DFT results

Compound	Space group	System	Functional	Remark	Result	lab value
C5H13Cl3N2Zn	P2_1, no. 4	-	HSE06+D3	-	lattice parameter along the a axis 6.948 angstrom; cell parameter along the b axis 8.068 angstrom; c 9.623 angstrom; volumetric mass density 1.741 g/cm^3; ⟨dNN⟩ 1.259 angstrom; conventional unit-cell parameter β 105.1 degrees	a = 7.038, b = 8.117, c = 9.754 Å (293 K, X-ray diffraction, on the paper's own axes)
AsFO	Cc, no. 9	under an applied pressure of 8 GPa	HSE06+D3	-	lattice parameter along the a axis 4.232 angstrom; cell parameter along the b axis 8.458 angstrom; c 4.324 angstrom; volumetric mass density 4.729 g/cm^3; ⟨dNN⟩ 1.777 angstrom; shortest F–neighbor distance in the first coordination shell 1.799 angstrom	-
aluminium monoxide	Imm2, no. 44	-	HSE06 hybrid DFT	-	lattice parameter along the a axis 2.953 angstrom; cell parameter along the b axis 8.275 angstrom; c 4.768 angstrom; volumetric mass density 2.450 g/cm^3; ⟨dNN⟩ 1.807 angstrom; shortest Al–neighbor distance in the first coordination shell 1.807 angstrom	-
C14H14N4O6	P-1, no. 2	-	r2SCAN+D3(BJ)	doubtful: two programs disagree under rVV10	lattice parameter along the a axis 3.637 angstrom; distance from H to its farthest first-shell neighbor 1.118 angstrom	a = 3.671, b = 7.603, c = 12.478 Å (single crystal, 100 K, single-crystal X-ray diffraction, on the paper's own axes)
CuFeBi	P4/nmm	+1.6% uniaxial strain along [001]	DFT (PBEsol)	-	lattice parameter along the a axis 3.910 angstrom; c 6.640 angstrom; volumetric mass density 10.74 g/cm^3; ⟨dNN⟩ 2.617 angstrom; shortest Cu–neighbor distance in the first coordination shell 2.523 angstrom; distance from Cu to its farthest first-shell neighbor 2.979 angstrom	-
Al2Fe3Si	P-3m1, no. 164	(0001)-plane biaxial strain: +1%	DFT (PBEsol)	-	lattice parameter along the a axis 3.993 angstrom; c 4.832 angstrom; volumetric mass density 6.213 g/cm^3; ⟨dNN⟩ 2.404 angstrom; shortest Si–neighbor distance in the first coordination shell 2.416 angstrom; distance from Si to its farthest first-shell neighbor 2.423 angstrom	-
Ge5SSe3Te	R3m	at 4 GPa	DFT (PBEsol)	-	lattice parameter along the a axis 3.881 angstrom; c 47.66 angstrom; volumetric mass density 6.088 g/cm^3; ⟨dNN⟩ 2.679 angstrom; shortest S–neighbor distance in the first coordination shell 2.587 angstrom; distance from S to its farthest first-shell neighbor 2.738 angstrom	-
Al3Se2	R-3m	-	r2SCAN meta-GGA	-	lattice parameter along the a axis 3.709 angstrom; c 24.96 angstrom; volumetric mass density 4.002 g/cm^3; ⟨dNN⟩ 2.701 angstrom	-
CuLa2Sn6	Amm2, no. 38	(001)-plane biaxial strain: +1%	r2SCAN meta-GGA	-	lattice parameter along the a axis 4.596 angstrom; cell parameter along the b axis 4.540 angstrom; c 23.69 angstrom; volumetric mass density 7.080 g/cm^3; ⟨dNN⟩ 2.855 angstrom; shortest Cu–neighbor distance in the first coordination shell 2.516 angstrom	-
Cu2MgY	P6_3/mmc, no. 194	under an applied pressure of 10 GPa	r2SCAN meta-GGA	-	lattice parameter along the a axis 4.359 angstrom; c 8.098 angstrom; volumetric mass density 5.991 g/cm^3; ⟨dNN⟩ 2.646 angstrom; shortest Mg–neighbor distance in the first coordination shell 2.617 angstrom; distance from Mg to its farthest first-shell neighbor 2.617 angstrom	-
InTe	Pm-3m	at 1.5 GPa	r2SCAN meta-GGA	-	lattice parameter along the a axis 3.820 angstrom; volumetric mass density 7.223 g/cm^3; ⟨dNN⟩ 3.308 angstrom; shortest Te–neighbor distance in the first coordination shell 3.308 angstrom; distance from Te to its farthest first-shell neighbor 3.308 angstrom; relative volume change -3.236 %	InTe (I4/mcm) at ambient pressure: density 6.29 g/cm³ (298 K)
MoReSe2Te2	P-6m2, no. 187	-	rev-vdW-DF2	-	lattice parameter along the a axis 3.478 angstrom; c 13.25 angstrom; volumetric mass density 8.319 g/cm^3; ⟨dNN⟩ 2.628 angstrom	-
AsPbPd5	P4/mmm, no. 123	-	r2SCAN meta-GGA	-	lattice parameter along the a axis 4.042 angstrom; c 7.208 angstrom; volumetric mass density 11.48 g/cm^3; ⟨dNN⟩ 2.606 angstrom; shortest As–neighbor distance in the first coordination shell 2.504 angstrom; distance from As to its farthest first-shell neighbor 2.504 angstrom	-
Al2Co2NiRu	P3m1, no. 156	under an applied pressure of 7.5 GPa	r2SCAN meta-GGA	-	lattice parameter along the a axis 4.014 angstrom; c 4.920 angstrom; volumetric mass density 8.021 g/cm^3; ⟨dNN⟩ 2.422 angstrom; shortest Al–neighbor distance in the first coordination shell 2.443 angstrom; distance from Al to its farthest first-shell neighbor 2.809 angstrom	-
C12H28NiP2Se4	P2_1/c, no. 14	under an applied pressure of 6 GPa	r2SCAN+rVV10	-	lattice parameter along the a axis 8.591 angstrom; cell parameter along the b axis 9.729 angstrom; c 11.90 angstrom; volumetric mass density 2.614 g/cm^3; ⟨dNN⟩ 1.235 angstrom; shortest P–neighbor distance in the first coordination shell 1.791 angstrom	C12H28NiP2Se4 (P21/c): a = 9.287 Å (single crystal, 100 K, single-crystal X-ray diffraction, on the paper's own axes)
WSn2S6	C2/m	-	r2SCAN+rVV10	-	lattice parameter along the a axis 16.07 angstrom; cell parameter along the b axis 3.527 angstrom; c 7.250 angstrom; volumetric mass density 5.067 g/cm^3; ⟨dNN⟩ 2.467 angstrom; conventional unit-cell parameter β 101.7 degrees	-